Calculated properties

Be31InPTe31 [No. 1] by a learned potential, harmonic, on a structure that the potential relaxed and DFT didn't => MLIP-predicted lowest ω_opt(Γ) (< 0 if imaginary) 54 1/cm, highest Γ-point phonon frequency without LO-TO splitting (machine-learning potential) 590 1/cm, lowest phonon frequency at cell-doubling wavevectors from a machine-learning potential (negative if imaginary) 30 1/cm, imaginary soft-mode frequency from an ML potential (most negative value, 0 if none) 0 1/cm, maximum phonon frequency (machine-learning potential) 591 1/cm, first moment of the normalised phonon DOS from a machine-learned potential 288 1/cm
Cs2Sb2TeSe3 [No. 2], tin-for-antimony substitution by r²SCAN+rVV10, against HSE06's band edges => acceptor charge transition level referenced to the VBM 0.91 eV, distance of the deepest charge transition level from the closer band edge 0.91 eV
BaPd2Cd2 [No. 139] by DFT-r2SCAN => elastic shear modulus 18 GPa, Young's modulus (Y) 50 GPa
NiAl3 [No. 12], (111) slab, spin-paired calculation by DFT-r2SCAN => surface energy per unit area 1.27 J m⁻²
CsTaSb2 [No. 122] by HSE06+D3 => formation energy 0.29 eV/atom
Cu16HgIn8Al8S31 [No. 1] by r²SCANh => magnetic moment 0.00 μB per atom
LiGa2AsS2 [No. 119] by r²SCAN+rVV10 => elastic shear modulus 30 GPa, Young's modulus (Y) 77 GPa
Ca2Ni2O5 [No. 55] by DFT-r2SCAN => elastic shear modulus 63 GPa, Young's modulus (Y) 164 GPa
CsLa2AgSe4 [No. 63] by r²SCAN+rVV10 => magnetic moment 0.00 μB per atom
As2O3 [No. 34] by DFT-r2SCAN => V/N 16.8 A^3/atom [experimental value: As2O3 (P21/c): volume 15.41 Å³/atom (diffraction)]
Cr3Sb5O16 [C2/c] by r²SCAN+U => ρ_calc 6.24 g/cm^3, energy relative to the most stable decomposition products 7 meV atom⁻¹
GaSnF7 [No. 4] by r²SCAN+rVV10 => CBM effective mass 0.46 mₑ
Ta3Ir4Al2Sb3 [No. 215] by DFT-r2SCAN => r2SCAN high-frequency relative permittivity 16.47
YHf2Ta4N8 [No. 10] by DFT-r2SCAN => magnetic moment 0.00 μB per atom
AlTaO4 [No. 12], (001) slab by band alignment (HSE06, as a correction to r²SCAN) (remark: about 0.4 eV less on a face of like energy) => CBO with respect to cubic SiC (HSE06) 1.81 eV
K2PbHgS4 [I-42m], compare: mixture by LDA against the same mixture relaxed again => LDA decomposition energy (compound minus competing-phase mixture) 90 meV atom⁻¹